{"compound": "KBO2", "space_group": "#167", "method": "rVV10", "a-axis lattice constant [Å]": 12.790, "c lattice constant [Å]": 7.155, "experimental value": "a = 12.76, c = 7.34 Å (X-ray diffraction)"}
{"compound": "In4Te3", "space_group": "#58", "method": "optB86b-vdW", "a-axis lattice constant [Å]": 12.862, "b lattice parameter [Å]": 15.652, "c lattice constant [Å]": 4.497, "experimental value": "a = 12.756, b = 15.63, c = 4.441 Å (diffraction, on the paper's own axes)"}
{"compound": "MnP-type IrSi", "space_group": "#62", "method": "HSEsol", "a-axis lattice constant [Å]": 5.536, "b lattice parameter [Å]": 3.119, "c lattice constant [Å]": 6.331, "experimental value": "a = 5.546 Å (powder, on the paper's own axes)"}
{"compound": "thortveitite-type Mn2P2O7", "method": "revPBE+D3", "remark": "D3 may have made this false", "a-axis lattice constant [Å]": 6.682, "b lattice parameter [Å]": 8.571, "c lattice constant [Å]": 4.545, "β angle [deg]": 102.81, "experimental value": "a = 6.62, b = 8.578, c = 4.538 Å (powder, 296 K, X-ray diffraction, on the paper's own axes)"}
{"compound": "Pb2Nb2O3(SeO3)4", "space_group": "#15", "method": "PBE+D3", "a-axis lattice constant [Å]": 26.755, "b lattice parameter [Å]": 7.049, "c lattice constant [Å]": 7.733, "β angle [deg]": 94.08}
{"compound": "OsSb2", "space_group": "Pnnm", "method": "BEEF-vdW", "a-axis lattice constant [Å]": 6.043, "b lattice parameter [Å]": 6.801, "c lattice constant [Å]": 3.267, "experimental value": "a = 5.941, b = 6.687, c = 3.211 Å (diffraction, on the paper's own axes)"}
{"compound": "Rh2FeSn", "space_group": "#139", "method": "optB88-vdW", "a-axis lattice constant [Å]": 4.143, "c lattice constant [Å]": 7.086, "experimental value": "a = 4.15, c = 6.91 Å"}
{"compound": "CsTi3Bi5", "space_group": "P6/mmm", "method": "BLYP", "a-axis lattice constant [Å]": 5.914, "c lattice constant [Å]": 10.576}
{"compound": "Ag3VO4", "space_group": "C2/c", "method": "SCAN", "a-axis lattice constant [Å]": 10.029, "b lattice parameter [Å]": 4.985, "c lattice constant [Å]": 10.159, "β angle [deg]": 115.69, "experimental value": "a = 10.188, b = 4.975, c = 10.201 Å (single crystal, 153 K, single-crystal X-ray diffraction, on the paper's own axes)"}
{"compound": "ZrIrSn", "space_group": "#190", "method": "optB88-vdW", "a-axis lattice constant [Å]": 7.387, "c lattice constant [Å]": 7.403, "experimental value": "a = 7.321, c = 7.322 Å (single crystal, single-crystal X-ray diffraction)"}
{"compound": "PtPb", "space_group": "P63/mmc", "method": "BLYP", "a-axis lattice constant [Å]": 4.522, "c lattice constant [Å]": 5.679, "experimental value": "a = 4.26, c = 5.47 Å (B8_1)"}
{"compound": "CoGa3", "space_group": "#136", "method": "revPBE+D3", "a-axis lattice constant [Å]": 6.184, "c lattice constant [Å]": 6.328, "experimental value": "a = 6.242, c = 6.441 Å (powder X-ray diffraction with Si internal standard)"}
{"compound": "Li2WO3(TeO3)", "space_group": "P21/c", "method": "r²SCAN0", "a-axis lattice constant [Å]": 5.363, "b lattice parameter [Å]": 12.899, "c lattice constant [Å]": 8.450, "β angle [deg]": 124.82}
{"compound": "α-NbO2", "space_group": "#88", "method": "r²SCANh", "a-axis lattice constant [Å]": 13.714, "c lattice constant [Å]": 5.958, "experimental value": "a = 13.71, c = 5.985 Å (tetragonal, superstructure cell of rutile type)"}
{"compound": "NH4Cl", "space_group": "P-43m", "method": "RPBE", "a-axis lattice constant [Å]": 4.013}
{"compound": "α-Li3N", "method": "GGA-PBEsol", "a-axis lattice constant [Å]": 3.607, "c lattice constant [Å]": 3.844, "experimental value": "a = 3.648, c = 3.875 Å (α)"}